Calculated properties

We ran GGA-PBE on orthorhombic In3PSb2 (space group Imm2) and found that its cell volume per atom is 33 Å³ per atom. When tetragonal MoTaW2 (space group P4/mmm) is calculated with GGA-PBE, the stiffness matrix element C13 is 170.3 GPa, the stiffness matrix element C33 is 451.7 GPa, the stiffness matrix element C44 is 107.7 GPa, the isotropic Poisson ratio (VRH) is 0.305, the isotropic aggregate V_P is 5.103 km s⁻¹ and the polycrystalline shear wave velocity is 2.704 km s⁻¹. When AlN (wurtzite, P63mc) at ambient pressure is measured, the band gap is 6.28 eV (300 K). When wurtzite AlN (space group P63mc) (at 20 GPa) is calculated with GW (G0W0@PBE), the calculated bandgap energy is 6.5 eV. When orthorhombic LiC (space group Immm) ((001) plane strained biaxially by +1.6%) is calculated with PET-OMAD-S+D3(BJ) (machine-learned potential), the E_strained − E_unstrained is 2.258 meV/atom and the mean in-plane normal stress in the tension-positive convention is 2.064 GPa. When trigonal TaWC (space group P3m1) is calculated with GGA-PBE, the formation energy from the elements is -0.4 eV atom⁻¹. As measured, MoB2 (P6/mmm) has a = 3.05, c = 3.113 Å (AlB2 type) and a density of 7.8 g/cm³ (hexagonal). When α-MoB2 is calculated with GGA-PBEsol, the unit cell dimension a is 3.019 angstrom, the c-axis lattice parameter is 3.275 angstrom, the density is 7.555 g cm⁻³ and the average nearest-neighbour interatomic distance is 1.959 angstrom. We ran GGA-PBEsol on MoP (space group P-6m2) (at 4 GPa) and found that its volumetric change is -1.640 %. Experimentally, ZrAg (P4/nmm) at ambient pressure has a volume of 19.85 Å³/atom (diffraction). When B11 ZrAg (space group P4/nmm) (under 6 GPa) is calculated with RPBE, the cell volume per atom is 20 Å³ per atom. We ran mBJ on antifluorite Na2Se and found that its effective mass of electrons is 0.37 m_0. Experimentally, NbB2 (P6/mmm) at ambient pressure has a resistivity of 12 μΩ cm (293 K). When AlB2-type NbB2 (under 6 GPa) is calculated with r²SCAN, the ρ(300 K) is 9 μΩ-cm. We ran GGA-PBEsol on trigonal Pb2MgS3 (space group P-3m1) and found that its stiffness matrix element C13 is 49.75 GPa, its stiffness matrix element C33 is 104.8 GPa, its stiffness matrix element C44 is 45.85 GPa, its isotropic Poisson ratio (VRH) is 0.285, its isotropic aggregate V_P is 4.105 km s⁻¹ and its polycrystalline shear wave velocity is 2.250 km s⁻¹. When trigonal ordered Ge0.25Si0.75 (space group P3m1) is calculated with PET-OMAD-S (machine-learned potential), the G_H is 48.32 GPa, the E_Hill is 121.4 GPa, the stiffness matrix element C11 is 150.7 GPa, the stiffness matrix element C12 is 55.41 GPa, the stiffness matrix element C13 is 38.24 GPa and the stiffness matrix element C33 is 181.4 GPa. When trigonal Hf2TiC2N (space group P3m1) is calculated with r²SCAN, the softest optical mode frequency at q = 0 (negative if unstable) is 113.0 cm⁻¹. Measurements on TiB2 (P6/mmm) find a formation enthalpy of -323.84 kJ/mol (AlB2 type, 298 K). When AlB2-type TiB2 (space group P6/mmm) is calculated with DFT-LDA (remark: doubtful: it includes the strain energy of another functional's geometry), the formation energy from the elements is -1.2 eV atom⁻¹. Experiment gives Ag (P63/mmc) a volume of 18.04 Å³/atom (diffraction). We ran MACE-MPA-0 (machine-learned potential) on 4H hexagonal Ag (P63/mmc starting geometry) and found that its cell volume per atom is 18 Å³ per atom. When calcite-type ScBO3 (space group R-3c) is calculated with PET-OMAD-S (machine-learned potential) (remark: without LO-TO splitting), the highest-frequency Γ mode without LO–TO splitting is 1205 cm⁻¹. We ran PET-MAD-S 1.6 (machine-learned potential) on zinc blende ZnO (-1.2% [110] uniaxial strain) and found that its E_strained − E_unstrained is 0.647 meV/atom and its uniaxial stress σ (positive in tension) is -1.406 GPa. When trigonal Pt2Al3 (space group P-3m1) is calculated with r²SCAN, the phonon-induced electrical resistivity parallel to the basal plane at room temperature is 5.112 μΩ-cm, the phonon resistivity ρ_ph parallel to c at room temperature is 9.364 μΩ-cm, the λ_e-ph is 0.172 and the average distance an electron travels between collisions at room temperature is 30.50 nm. When wurtzite BeO (space group P63mc) (at 12 GPa) is calculated with PW91, the m_h* (harmonic average over directions) is 1.052 m_0. When trigonal BaMg2Sb2 (space group P-3m1) (under 3 GPa) is calculated with LDA (VWN), the effective mass of electrons is 0.31 m_0. When LiNCO (space group R3m) is calculated with GGA-PBEsol (remark: doubtful), the m_h* (harmonic average over directions) is 2.038 m_0. When rhombohedral ordered GaSe0.5S0.5 (space group R3m) is calculated with PBEsol+D3(BJ), the cell volume per atom is 22 Å³ per atom. We ran GGA-PBEsol on cubic Ca3Pb (space group Pm-3m) and found that its G_H is 25.60 GPa, its E_Hill is 59.36 GPa, its ω_max(Γ) of the simulation cell is 215.6 cm⁻¹, its isotropic Poisson ratio (VRH) is 0.160, its isotropic aggregate V_P is 3.805 km s⁻¹ and its polycrystalline shear wave velocity is 2.422 km s⁻¹. We ran GGA-PBEsol on diamond-cubic Ge (space group Fd-3m) (at 4 GPa) and found that its calculated lowest direct bandgap is 0.400 eV.